Comparing methods with experiment: band gap

Ba2Ag2CoO2Se2 (I4/mmm). Calculations give 0.00 eV with DFT-LDA, 0.00 eV with GGA-PBEsol and 1.78 eV with GW (G0W0 from r2SCAN). Measurements give 1.49 eV (optical).

ZrPt (Cmcm). Calculations give 0.00 eV with GGA-PBE, 0.00 eV with DFT-LDA and 0.00 eV with r²SCAN. In the lab it is 0 eV (a metal, no gap).

CeC2 (I4/mmm). Calculations give 0.00 eV with HISS, 0.00 eV with r²SCAN and 0.00 eV with HSE. In the lab it is 0 eV (CaC2 type, metallic, no gap).

α-Ga2O3 (R-3c). Calculations give 4.62 eV with HSE, 2.64 eV with GGA-PBE and 5.36 eV with PBE0. Measurements give 5.1 eV (α, corundum).